Calculated properties

In₂MgP₄Sn (I4̄) (start: HSE06) was studied in GW (G0W0 from HSE06), where its calculated energy band gap equals 1.9 eV.

Ag2SO4 (Ccce) was studied in HSE06, where its calculated energy band gap equals 3.2 eV. In the lab, Ag2SO4 (orthorhombic, Fddd) shows a band gap of 3.86 eV (powder, 300 K, UV-vis-NIR diffuse reflectance).

Within r2SCAN+rVV10, B₃CaF₁₂Na (P312) is found to have a calculated energy band gap of 8.9 eV.

Br₃ITl₄ (Im3̄m) was studied in r2SCAN+rVV10, where its calculated energy band gap equals 2.0 eV.

Lu2MgSe4 (Fd-3m) was studied in HSE06, where its calculated energy band gap equals 2.3 eV.

Within HSE06, Br₇K₅ (C2/m) is found to have a calculated energy band gap of 2.5 eV.

Within HSE06, gallium mononitride is found to have a calculated energy band gap of 3.2 eV. When it is measured, the band gap is 3.4 eV (wurtzite, optical).

Within HSE06, BeH₃Na (Pnma) is found to have a calculated energy band gap of 5.1 eV.

PSnTeTl (Cmc2₁) was studied in r2SCAN+rVV10, where its calculated energy band gap equals 0.0 eV.

Within HSE06, Ni₂S₃Tl (Cmcm) is found to have a calculated energy band gap of 0.0 eV.

As₂LiNaTe₄ (R3̄m) was studied in HSE06, where its calculated energy band gap equals 1.2 eV.

Within r2SCAN+rVV10, Ag₃Br₄Li (Pm3̄m) is found to have a calculated energy band gap of 1.4 eV.

RbReO2Cl4 (P1) was studied in HSE06, where its calculated energy band gap equals 2.4 eV.

O₆WZn₃ (R3) was studied in HSE06, where its calculated energy band gap equals 4.2 eV.

Within DD-RSH-CAM with spin-orbit coupling, CaGeMg (P4/nmm) is found to have a calculated energy band gap of 0.3 eV.

Within HSE06, F₃NO₃Pb₂ (Cm) is found to have a calculated energy band gap of 4.9 eV.

Within an optimally tuned hybrid with spin-orbit coupling, As₂Au₂CuK₃ (C2/m) is found to have a calculated energy band gap of 1.4 eV.

CdHg₂ (I4/mmm) was studied in r2SCAN, where its calculated energy band gap equals 0.0 eV.

Within HSE06, CaGeO₅Ti (Cc) is found to have a calculated energy band gap of 4.7 eV.

Within DD-RSH-CAM with spin-orbit coupling, potassium calcium triiodide (Cmcm) is found to have a calculated energy band gap of 5.7 eV.

Within HSE06, AgAlHg₂Se₄ (I4̄2m) is found to have a calculated energy band gap of 1.0 eV.

Within HSE06, Bi₃Mg₄Na₄Sb (Pmc2₁) is found to have a calculated energy band gap of 0.7 eV.

zincblende lithium fluoride (F4̄3m) was studied in HSE06, where its calculated energy band gap equals 10.1 eV. When LiF (Fm-3m) is measured, the band gap is 13.6 eV (direct).

Within HSE06, wurtzite-derived beta-copper(I) gallium oxide is found to have a calculated energy band gap of 1.4 eV. As measured, CuGaO2 (Pna21) has an optical gap of 1.47 eV (at an unstated temperature, by diffuse reflectance, on a powder).